Calculated properties

When anatase-type ZrO$_2$ is calculated with LDA (remark: doubtful: it includes the strain energy of another functional's geometry), the energy relative to the fluorite phase is 60.96 meV per atom. We ran PBE on SnSi$_4$C$_5$ (R3m, #160) and found that its calculated E$_g$ (direct) is 2.068 eV. When GaAl$_2$As$_3$ (I$\bar{4}$m2, #119) (+2% strain along the [001] axis, no transverse cell relaxation) is calculated with PET-MAD-S 1.6 (machine-learned potential) (remark: without LO-TO splitting), the highest-frequency Γ mode without LO–TO splitting is 383 cm^-1. When HfZrSi$_2$O$_8$ (Amm2, #38) (under 3 GPa pressure) is calculated with HSE06@PBE, the calculated E$_g$ (direct) is 4.719 eV. We ran WC on Na$_2$MnCoAs$_2$ (P$\bar{4}$m2, #115) (ε$_{biax}$ = +1.6% in the (110) plane, all other strains zero) (remark: doubtful) and found that its net magnetic moment μ is 0.28 μB per atom. We ran PBEsol on GaAl$_2$N$_3$ (P3m1, #156) (remark: without LO-TO splitting) and found that its highest-frequency Γ mode without LO–TO splitting is 773 cm^-1. We ran PBEsol on a 2D slab of BiSbTe$_3$ and found that its conduction-band effective mass is 0.09 m_e. When thortveitite-type Cd$_2$As$_2$O$_7$ (C2/m, #12) is calculated with HSE06@PBE, the calculated E$_g$ (direct) is 4.036 eV. When Mn$_5$Fe$_5$Si$_6$ (Amm2, #38) is calculated with PBE, the V/N is 11.9 Å³/atom. We ran LDA on SiGe$_7$ (P3m1, #156) (-3% [0001] uniaxial strain) (remark: without LO-TO splitting) and found that its highest-frequency Γ mode without LO–TO splitting is 408 cm^-1. We ran PBEsol on Ca2AsH (P4/mmm) and found that its Voigt–Reuss–Hill shear modulus is 33.39 GPa, its Young's modulus (Voigt–Reuss–Hill average) is 80.80 GPa, its elastic constant C$_{11}$ is 99.76 GPa, its elastic constant C$_{12}$ is 33.76 GPa, its elastic constant C$_{13}$ is 11.64 GPa and its elastic constant C$_{33}$ is 105.1 GPa. We ran PET-OMAD-S (machine-learned potential) on TaNbSiGe (Pmm2, #25) and found that its frequency of the lowest Γ-point optical mode (negative values denote imaginary frequencies) is 76.26 cm^-1. When CsCl-type AlRu is calculated with PBEsol, the elastic constant C$_{44}$ is 136.7 GPa. When CsPbBr2Cl (P4/mmm) (+0.8% biaxial strain in the (100) plane) is calculated with WC, the conduction-band effective mass is 0.20 m_e. When Mn$_2$SeTe (P2/m, #10) (-1.5% [001] uniaxial strain) is calculated with r2SCAN, the V/N is 22.3 Å³/atom. We ran GFN1-xTB (tight binding) on TaNb$_3$Se$_8$ (P2/m, #10) (+0.75% [100] uniaxial strain) and found that its V/N is 18.5 Å³/atom. When SrCdF$_4$ (P4/mmm, #123) is calculated with PET-MAD-S 1.6 (machine-learned potential), the ΔE$_f$ is -3.37 eV atom⁻¹. We ran PBE on GeC (Pm) and found that its ΔE$_f$ is 0.72 eV atom⁻¹. When In$_2$PSb (P$\bar{4}$m2, #115) is calculated with PET-OMAD-S (machine-learned potential), the elastic constant C$_{44}$ is 18.07 GPa. When CuSn2ZnO4 (P4mm) is calculated with rev-vdW-DF2, the V/N is 16.6 Å³/atom. When ZrTiO4 (P-3m1) is calculated with r2SCAN+rVV10, the calculated VBM–CBM gap is 2.67 eV. Measurements on ZrTiO4 (alloy, Pbcn) find a band gap of 3.65 eV (diffuse reflectance at room temperature). We ran PBEsol on Ta3NbCo8 (P3m1) and found that its ΔE$_f$ is -0.24 eV atom⁻¹. When scheelite-type CaWO$_4$ (ε$_{biax}$ = -3% in the (001) plane, all other strains zero) is calculated with PBE (remark: doubtful), the strain energy is 16.80 meV per atom. When MgInAlO$_4$ (R3m, #160) (+1.2% [0001] uniaxial strain) is calculated with SevenNet-l3i5 (machine-learned potential), the V/N is 11.6 Å³/atom. When Li5AgCl6 (C2/m) is calculated with PET-OMAD-S+D3(BJ) (machine-learned potential), the incompressibility is 43 GPa. We ran HSE06@PBE on ZnS (P6$_3$/mmc, #194) (P63/mmc starting geometry) and found that its calculated E$_g$ (direct) is 2.838 eV. As measured, ZnS (zincblende, F-43m) has a band gap of 3.66 eV (300 K). When TlBiCr$_2$O$_6$ (Pmm2, #25) (lattice parameters set to TlBiMo$_2$O$_6$ values) is calculated with PBEsol, the net magnetic moment μ is 0.40 μB per atom. We ran SevenNet-l3i5 (machine-learned potential) on Mg$_2$HgZnO$_4$ (P4mm, #99) and found that its frequency of the lowest Γ-point optical mode (negative values denote imaginary frequencies) is 49.72 cm^-1. When NaGaSeTe (P$\bar{6}$m2, #187) (lattice parameters set to InGaSeTe values) is calculated with r2SCAN+D3(BJ), the avg. NN distance r$_{NN}$ is 2.624 Å and the mean distance between the sodium site and the 4 closest atoms is 2.908 Å. We ran PET-MAD-S 1.6 (machine-learned potential) on CsKCl$_2$ (Cmcm, #63) and found that its ΔE$_f$ is -2.22 eV atom⁻¹. When Rb$_2$FBr (P4/mbm, #127) (under 2 GPa pressure) is calculated with PBE, the volume change is -11.08 %. We ran PBE+D3 on LiH$_2$N (P$\bar{4}$2$_1$m, #113) and found that its calculated E$_g$ (direct) is 3.954 eV.